Calculated properties

At the Stillinger-Weber (force field) level, CdSSeZn [P3m1, trigonal] (under an applied pressure of 4 GPa) shows a volume of 22.4 Å³/atom.
According to PET-OMat-S (machine-learned potential), hexagonal close-packed Zr (remark: without LO-TO splitting) has a highest zone-center phonon of 137 cm-1.
According to DFT-PBEsol, Ti3Zn [Pmm2, orthorhombic] ((001) biaxial strain, ε = -0.75%) has a longest distance from Zn to its first shell of neighbours of 2.878 Å and a strain normal to the (001) plane of 0.674 %.
According to DFT-PBEsol, MnRu [Amm2, orthorhombic] (at the lattice parameters of MnNi) has a mean distance to the nearest neighbour of 2.464 Å and a mean distance from the Ru site to its 12 nearest neighbours of 2.474 Å.
According to DFT-PBE, CrMnBi2 [P-3m1] has a density of 9.245 g/cm³, a mean distance to the nearest neighbour of 2.873 Å, a lattice constant a of 4.218 Å, a lattice constant c of 6.119 Å and a mean distance from the Bi site to its 6 nearest neighbours of 2.876 Å.
At the DFT-PBE level, Nb2O8TiV [Cm, monoclinic] (biaxially strained by -2.4% in the (001) plane, cell otherwise fixed) shows a magnetic moment of 0.17 μB/atom.
According to GFN1-xTB (tight binding), wurtzite AlAs has a bulk modulus of 67 GPa. In the lab, AlAs (zincblende, F-43m) shows a bulk modulus of 77 GPa.
At the PET-OMat-S (machine-learned potential) level, Hf4Sn3 [P6/mmm, hexagonal] shows a shear modulus (Hill average) of 42.68 GPa, a Young's modulus (Hill average) of 113.1 GPa, an elastic constant C11 of 155.9 GPa, an elastic constant C12 of 86.25 GPa, an elastic constant C13 of 69.61 GPa and an elastic constant C33 of 208.6 GPa.
According to DFT-PBEsol, SbGa3PAs3 [Pm] has a mean distance from the Sb site to its 4 nearest neighbours of 2.699 Å.
According to DFT-PBE, CdGeNSb [P3m1, trigonal] (at the lattice parameters of CdTiNSb) has a lowest optical phonon at the zone centre (negative if imaginary) of 51.06 cm⁻¹.
At the DFT-PBEsol level, rocksalt AsY (ε_[001] = -0.75%, uniaxial) shows a density of states within about 0.2 eV of the Fermi level of 0.117 states/eV per atom, an energy relative to the unstrained cell of 0.915 meV/atom and a uniaxial stress, positive in tension of -1.538 GPa.
At the DFT-PBEsol level, PdHg2Zn [Pmm2] (-3% biaxial strain in the (001) plane) shows a longest distance from Hg to its first shell of neighbours of 3.193 Å and a strain normal to the (001) plane of 4.542 %.
At the DFT (LDA) level, CsMn2P2 [I4/mmm, tetragonal] ((001) biaxial strain, ε = -1.6%) shows a volume of 19.5 Å³/atom. As measured, unstrained CsMn2P2 (I4/mmm) has a volume of 23.87 Å³/atom (diffraction).
At the DFT (LDA) level, BeF4Pb [Pnma, orthorhombic] shows a computed smallest direct gap of 5.017 eV.
At the DFT-PBE level, Ba3Bi3Mg2 [P-4m2, tetragonal] (at the lattice parameters of Ba3La2Bi3) shows a mean distance to the nearest neighbour of 3.498 Å and a mean distance from the Mg site to its first shell of neighbours of 3.416 Å.
At the DFT-r2SCAN level, C4SiTa3 [P-43m, cubic] (ε_[001] = +2%, uniaxial) shows a density of states within about 0.2 eV of the Fermi level of 0.500 states/eV per atom, an energy relative to the unstrained cell of 2.923 meV/atom and a uniaxial stress, positive in tension of 3.693 GPa.
According to DFT-PBE, Al3Cu3Ir2 [P-6m2, hexagonal] has a lattice constant a of 4.214 Å, a lattice constant c of 7.684 Å, a density of 9.217 g/cm³ and a mean distance to the nearest neighbour of 2.469 Å.
At the MACE-MPA-0+D3(BJ) (machine-learned potential) level, CdS [P63mc] (on the lattice of CdSe) shows an elastic constant C44 of 14.51 GPa, a Poisson's ratio (Hill average) of 0.255, a longitudinal speed of sound in a polycrystal of 3.470 km/s, a transverse speed of sound in a polycrystal of 1.990 km/s and an elastic Debye temperature of 214.3 K. Experimentally, unstrained CdS (P63mc) has a longitudinal speed of sound of 4.47 km/s and a Debye temperature of 215 K (from elastic constants, low-temperature limit, T = 0). Experimentally, unstrained CdS (hexagonal, P63mc) has a C44 of 14.87 GPa (single crystal, 298 K) and a Poisson's ratio of 0.38 (293 K, polycrystal average from single-crystal data). Experimentally, unstrained CdS (hexagonal, point group 6mm, P63mc) has a transverse speed of sound of 1800 m/s (single crystal, shear mode).
According to DFT (LDA), Ni6SbSe2 [I4mm] has a density of states within about 0.2 eV of the Fermi level of 0.809 states/eV per atom.
According to DFT-PBE, AgBiO2 [Pmc21] (+2% biaxial strain in the (001) plane) has a lattice constant a of 4.709 Å, a lattice constant b of 6.084 Å, a lattice constant c of 4.709 Å, a density of 8.588 g/cm³, a mean distance to the nearest neighbour of 2.264 Å and a shortest distance from Ag to its first shell of neighbours of 2.368 Å.
At the DFT-PBE level, Ge2HfN4O2Si [P1, triclinic] (+2% strain along the [010] axis, no transverse cell relaxation) shows a mean distance to the nearest neighbour of 1.775 Å, a shortest distance from Ge to its first shell of neighbours of 1.797 Å and a longest distance from Ge to its first shell of neighbours of 1.901 Å.
According to PET-OMat-S (machine-learned potential), LiO6TiV2 [Cm, monoclinic] ((100) biaxial strain, ε = -0.8%) has an energy relative to the unstrained cell of 0.580 meV/atom and a mean in-plane stress, positive in tension of -1.111 GPa.
According to vdW-DF-cx, As2SrV [P21/c, monoclinic] has a volume of 26.4 Å³/atom.
According to GFN1-xTB (tight binding), Ga2AlP3 [P3m1] (+2% biaxial strain in the (0001) plane) has an energy relative to the unstrained cell of 7.851 meV/atom and a mean in-plane stress, positive in tension of 2.801 GPa.